Simulation summary

Compound, Symmetry, experiment, Functional, Voigt–Reuss–Hill shear modulus [GPa], VRH Young's modulus [GPa], Elastic constant C11 [GPa], Elastic constant C12 [GPa], Elastic constant C44 [GPa], Hill-averaged Poisson ratio
zinc-blende GaAs, F-43m, "shear modulus 48.8 GPa (zincblende, isotropic polycrystal average), Young's modulus 117 GPa, C11 119 GPa (cubic, 298 K), C12 53.72 GPa (single crystal, 300 K), C44 59.4 GPa (at room temperature, on a single crystal), Poisson's ratio 0.25", PBE+D3, 42.82, 106.1, 107.3, 48.04, 54.81, 0.239